Computed values

formula & symmetry & case & method & remark & result & expt. \\
\hline
Al1 Co2 Ti1 & P4/mmm & - & PBEsol & - & average volume per atom 11.9 Å³ per atom & - \\
Cr4 O8 Pd1 Zn1 & F4̄3m & - & PBE+U & - & unit-cell edge length a 8.586 Å & - \\
NaAgCl2 & P4/mmm & +2.4% biaxial strain in the (110) plane & PBEsol & - & (110) out-of-plane strain -1.809 % & - \\
Fe1 Ni1 & Pm3̄m & - & PBEsol & - & enthalpy of formation 0.11 eV per atom & - \\
K1 La1 S4 Si1 & P2₁/m & +2.4% biaxial strain parallel to (001) & vdW-DF-C09 & - & average volume per atom 25.2 Å³ per atom & - \\
cubic indium germanate & - & -1% biaxial strain parallel to (001) & r²SCAN & doubtful & directionally averaged hole effective mass (harmonic mean) 1.799 mₑ & - \\
N3 Nb1 Ti1 Zr1 & Imm2 & -2.25% strain along [100], no Poisson relaxation & LDA & - & density of states within about 0.2 eV of the Fermi energy 0.404 states/eV per atom & - \\
B2 NaCl & Pm-3m & - & PET-MAD-S 1.6 (machine-learned potential) & - & average volume per atom 20.6 Å³ per atom & NaCl (Fm-3m): volume 22.19 Å³/atom (diffraction) \\
La8N4Te3Se3 & Pm & - & PBE & doubtful: it includes the strain energy of another functional's geometry & enthalpy of formation -1.70 eV per atom & - \\
Cu2 Ga1 In1 O4 & P2/m & - & PBEsol & - & average electron effective mass 0.49 mₑ & - \\
Ga1 N3 Sc2 & Immm & - & LDA & - & theoretical lowest direct band-gap energy E_dir 1.615 eV & - \\
bcc iron & - & - & PBEsol & - & Debye temperature from elastic constants 519.8 K & Debye temperature 464 K (300 K, from elastic constants) \\